Calculated properties

Crystal  Symmetry  Functional  Remark  top zone-centre optical mode [cm^-1]  experimental value
X1-La₂SiO₅  -  r²SCAN  without LO-TO splitting  995  -
β-FeMoO4  C2/m  r²SCAN+U  without LO-TO splitting  953  FeMoO4 (C2/m): highest zone-centre phonon 926 cm⁻¹ (nanostructure, Raman)
olivine-type NaLuGeO₄  -  r²SCAN0  without LO-TO splitting  881  -
La3Cu3Bi4  I-43d  r²SCAN  without LO-TO splitting  157  -
Li8CoO6  P63cm  r²SCAN+U  without LO-TO splitting  729  -
monoclinic Fe₄Ti₂O₉  Cc  r²SCAN+U  without LO-TO splitting  732  -
Mg2Ge3O8  C2/m  r²SCANh  without LO-TO splitting  785  -
Ba3Ga2As4  Pnma  HSEsol  without LO-TO splitting  256  -
monoclinic ThTi₂O₆  C2/c  HSE06  without LO-TO splitting  746  ThTi2O6 (brannerite (monoclinic), C2/m): highest zone-centre phonon 765 cm⁻¹ (ceramic, Raman spectroscopy)
tetragonal NaTaO3  P4/mbm  r²SCAN  without LO-TO splitting  921  -
tetragonal Cu₂MgSiTe₄  I4̄2m  HSEsol  without LO-TO splitting  377  -
Ti3SnO8  P2/m  HSE06  without LO-TO splitting  816  -
alpha-Zn₃V₂O₈  -  r²SCAN0  without LO-TO splitting  952  -
monoclinic SiC₄N₄H₁₀  P2₁  r²SCAN  without LO-TO splitting  3258  -
CaThN2  R-3m  r²SCANh  without LO-TO splitting  520  -
orthorhombic Zn₂VO₄  Imma  r²SCAN+U  without LO-TO splitting  692  -
anatase-type ZrO₂  I4₁/amd  r²SCANh  without LO-TO splitting  626  ZrO2 (monoclinic, P21/c): highest zone-centre phonon 757 cm⁻¹ (highest Raman-active mode, Raman spectroscopy)
hexagonal CsNaO₂  P6₃/mmc  r²SCANh  without LO-TO splitting  848  -
monoclinic CaGe₄O₉  C2  r²SCANh  without LO-TO splitting  925  -
MgTiN2  R-3m  HSEsol  without LO-TO splitting  720  -
orthorhombic PbGa₂O₅  Cmcm  r²SCANh  without LO-TO splitting  781  -
Ca3MoO6  R-3  r²SCANh  without LO-TO splitting  796  -
monoclinic Ga₂O₃  -  r²SCAN0  without LO-TO splitting  798  highest zone-centre phonon 767 cm⁻¹ (at room temperature, by Raman scattering, on a single crystal)
CaAg2SiSe4  I222  r²SCANh  without LO-TO splitting  416  -